Crystal & Space group & Case & Functional & Result & experiment \\
\hline
barium indate & Pbca & - & DFT-r2SCAN & volumetric mass density 5.90 g/cm3; formation energy with respect to competing phases 68 meV/atom; cohesive energy 4.82 eV/atom & - \\
Zr2Au & I4/mmm & temperature: 300 & self-consistent phonons (a learned potential corrected by r2SCAN, on DFT's structure as the potential relaxed it when warm) & lowest static phonon frequency in the supercell at room temperature (SCPH, r2SCAN-corrected potential) 22 1/cm; static frequency of the softest cell-doubling mode at room temperature (SCPH, r2SCAN-corrected potential) 24 1/cm; static SCPH frequency of the lowest zone-center optical mode at room temperature using an r2SCAN-corrected MLIP 94 1/cm; degree of anharmonicity at room temperature with zero-point vibrations included (SCPH, ML potential corrected to r2SCAN) 0.28; mean atomic volume at room temperature by SCPH with an r²SCAN-corrected machine-learned force field 21.30 Å³ per atom; vibrational free energy at room temperature from SCPH with an r2SCAN-corrected potential -51.1 meV/atom & volume 20.52 Å³/atom (diffraction) \\
zinc tin antimonide & I-42d & - & a fit to the RPA's screening (on r2SCAN's bands) & range-separation parameter of the model dielectric function 1.12 Å⁻¹ & - \\
Li4Sr3Si2N6 & C2/m & (11-2) slab & DFT-r2SCAN & E_surf 0.9 J/m2 & - \\
YMg2Pd5 & I4/mmm & (001) slab & DFT-r2SCAN & E_surf 1.5 J/m2 & - \\
calcium pyroantimonate & Imma & - & DFT-r2SCAN & formation enthalpy -2.4 eV/atom & - \\
Sr3Al3NbSi2O14 & P321 & - & DFT-HSE06 & calculated electronic band gap 5.7 eV & - \\
NaGaTe2 & I4/mcm & - & PBEsol, Reuss's bound at 300 K & Reuss-averaged bulk modulus at room temperature (PBEsol) 21.9 GPa & - \\
Ca2TiSnSi2O10 & P-1 & - & DFT-HSE06 & mean atomic volume 12 Å³ per atom & - \\
Sc2Ni2Tl & P4/mbm & - & DFT-r2SCAN & formation enthalpy -0.4 eV/atom & - \\
MgHfO3 & R3c & - & QSGW & minimum direct band gap (QSGW) 8.78 eV & - \\
P & C2/m & - & HSE06+D3 & calculated smallest direct gap 3.25 eV; volumetric mass density 2.24 g/cm3; formation energy with respect to competing phases 257 meV/atom & P (black phosphorus (orthorhombic layered), Cmce): band gap 0.29 eV (2 K, photoluminescence); P (cubic P4, I-43m): density 1820 kg/m³ (298 K) \\